DFT results

Q: What does DFT (LDA) give for LuZrCdTl5 (P4/mmm, No. 123) (compare: mixture)?
A: The volume in the local-density approximation is 22.67 Å³ per atom and the E_form calculated within the LDA is -0.166 eV per atom.

Q: What does DFT-r2SCAN give for Pa2BeB10 (Cmmm, No. 65)?
A: The frequency of the highest optical mode at q = 0 neglecting LO–TO splitting is 1290 cm^-1, the lowest optic-mode frequency ω_opt,min is 104 cm^-1 and the rms vibrational wavenumber is 647 cm^-1.

Q: What does r²SCAN+rVV10 give for a (100) slab of CdSnAsP (I212121, No. 24)?
A: The surface energy per unit area is 0.79 J m⁻².

Q: What does DFT-r2SCAN give for Sc3ZnAl7Ge (I4/mmm, No. 139)?
A: The modulus of rigidity (G) is 68 GPa and the E is 163 GPa.

Task: estimate the AMSET without the carriers' screening of phonons (r²SCAN's bands fitted to HSE06's, with spin-orbit coupling) result for Bi2AsS2 (C2/m, No. 12).
Answer: relative contribution of polar optical phonons to hole scattering in the pure crystal at 900 K 98 %, p-type power factor anisotropy at 900 K (AMSET, best-axis peak over worst-axis value at the same doping) 18.4, p-type PF_max (AMSET, best axis, 900 K) 9.4 μW/(cm K²), AMSET electrical conductivity at 900 K for a hole concentration of 10¹⁹ cm⁻³ 151 S/cm and μp from AMSET at 900 K and 10¹⁹ holes/cm³ 26 cm²/(V s)

Q: What does DFT-r2SCAN give for magnesium metasilicate post-perovskite (Cmcm, No. 63)?
A: The cell volume per atom is 8.1 Å³ per atom.
As measured, MgSiO3 (Pbca) has a volume of 10.41 Å³/atom (diffraction).

Q: What does r²SCAN+rVV10 give for SeS (P4/nmm)?
A: The net magnetization is 0.00 Bohr magnetons per atom.

Task: estimate the HSE06+D3 result for chalcopyrite copper gallium telluride.
Answer: calculated Eg (direct) 1.58 eV, calculated energy gap including spin-orbit interaction 1.33 eV, density 6.15 g/cm³ and formation energy with respect to competing phases -46 meV/atom
As measured, it has a band gap of 1.23 eV (chalcopyrite) and a density of 5.99 g/cm³ (chalcopyrite).

Q: What does DFT-r2SCAN give for Li2MgMn3GeAs2 (Cmme)?
A: The B0 is 50 GPa.

Task: estimate the AMSET without the carriers' screening of phonons (r²SCAN's bands fitted to HSE06's, with spin-orbit coupling) result for LiCu2VO4 (I-42m, No. 121) (temperature: 600, bands: hse06, carriers: holes, doping: 19).
Answer: p-type carrier mobility at 600 K computed with AMSET 1 cm²/(V s), hole mobility μh at 600 K along the second-highest-mobility axis (AMSET) 1 cm²/(V s), relative contribution of polar optical phonons to hole scattering in the pure crystal at 600 K 87 %, Fröhlich scattering rate for holes in the pristine material at 600 K 271.1 per ps, μp from AMSET at 600 K and 10¹⁹ holes/cm³ 1 cm²/(V s) and AMSET electrical conductivity at 600 K for a hole concentration of 10¹⁹ cm⁻³ 1 S/cm

Task: estimate the DFT-r2SCAN result for a (110) slab of CaAl2GeO6 (P21/c, No. 14).
Answer: ionization energy 7.31 eV

Task: estimate the DFT (LDA) result for TiPtSb (F-43m).
Answer: cell volume per atom 19.3 Å³ per atom